Volume, by material and method

### Mo3N2Cl11 (Pca21)
| source | value | notes |
|---|---|---|
| lab | 26.15 Å³/atom | diffraction |
| r2SCAN+U+rVV10 | 26.02 Å³/atom | calculated |

### C5H13ClN2O2 (P21)
| source | value | notes |
|---|---|---|
| lab | 8.52 Å³/atom | 100 K, diffraction |
| r2SCAN+rVV10 | 8.33 Å³/atom | calculated |

### Ca2In (Pnma)
| source | value | notes |
|---|---|---|
| lab | 32.53 Å³/atom | diffraction |
| DFT (r2SCAN) | 32.12 Å³/atom | calculated |
| DFT (PBEsol) | 30.84 Å³/atom | calculated |
| DFT (PBE) | 32.43 Å³/atom | calculated |

### LaNi3 (R-3m)
| source | value | notes |
|---|---|---|
| lab | 15.56 Å³/atom | diffraction |
| DFT (PBE) | 15.45 Å³/atom | calculated |
| DFT (PBEsol) | 14.62 Å³/atom | calculated |
| DFT (r2SCAN) | 15.02 Å³/atom | calculated |

### double perovskite LiLa2IrO6
| source | value | notes |
|---|---|---|
| lab | 12.29 Å³/atom | diffraction |
| DFT (PBE) | 12.67 Å³/atom | calculated |
| DFT (r2SCAN) | 12.33 Å³/atom | calculated |

### Gd2SnS5 (Pbam)
| source | value | notes |
|---|---|---|
| lab | 20.85 Å³/atom | 293 K, diffraction |
| DFT (PBE) | 21.46 Å³/atom | calculated |
| DFT (r2SCAN) | 21.24 Å³/atom | calculated |
| PBE+U | 21.55 Å³/atom | calculated |

### SrAg (Pnma)
| source | value | notes |
|---|---|---|
| lab | 31.64 Å³/atom | diffraction |
| r2SCAN+rVV10 | 30.9 Å³/atom | calculated |
| DFT (r2SCAN) | 31.61 Å³/atom | calculated |

### C2H12Fe2N2O10P2 (P21/c)
| source | value | notes |
|---|---|---|
| lab | 8.52 Å³/atom | 293 K, diffraction |
| r2SCAN+U+rVV10 | 8.4 Å³/atom | calculated |

### C18H20Ag2N8 (P-1)
| source | value | notes |
|---|---|---|
| lab | 10.81 Å³/atom | 273 K, diffraction |
| r2SCAN+rVV10 | 9.7 Å³/atom | calculated |

### Cs2MoCl6 (Fm-3m)
| source | value | notes |
|---|---|---|
| lab | 29.58 Å³/atom | 293 K, diffraction |
| MACE-MPA-0 (machine-learned potential) | 34.83 Å³/atom | calculated |
| r2SCAN+U+rVV10 | 29.45 Å³/atom | calculated |
| DFT (PBEsol) | 29.34 Å³/atom | calculated |

### Mg2Au (Pnma)
| source | value | notes |
|---|---|---|
| lab | 19.01 Å³/atom | diffraction |
| the learned potential PET-MAD, at its own relaxed structure and not DFT's | 18.98 Å³/atom | calculated |
| DFT (PBE) | 19.47 Å³/atom | calculated |
| DFT (r2SCAN) | 18.99 Å³/atom | calculated |

### Fe3Al2Si4 (Cmcm)
| source | value | notes |
|---|---|---|
| lab | 12.81 Å³/atom | 293 K, diffraction |
| DFT (PBE) | 12.5 Å³/atom | calculated |
| hybrid DFT (HSE06) | 12 Å³/atom | calculated |
| PBE0 | 12.12 Å³/atom | calculated |

### C20H14O10Zn (P-1)
| source | value | notes |
|---|---|---|
| lab | 9.52 Å³/atom | 293 K, diffraction |
| r2SCAN+rVV10 | 9.17 Å³/atom | calculated |

### C12H16Cl2N2Si (P-1)
| source | value | notes |
|---|---|---|
| lab | 10.39 Å³/atom | 173 K, diffraction |
| r2SCAN+rVV10 | 9.75 Å³/atom | calculated |

### C24H20BCs (I-42m)
| source | value | notes |
|---|---|---|
| lab | 11.66 Å³/atom | 295 K, diffraction |
| lab | 11.29 Å³/atom | 100 K, diffraction |
| r2SCAN+rVV10 | 10.98 Å³/atom | calculated |

### Cs4Ge(P2S6)2 (C2/c)
| source | value | notes |
|---|---|---|
| lab | 29.64 Å³/atom | 293 K, diffraction |
| r2SCAN+rVV10 | 29.19 Å³/atom | calculated |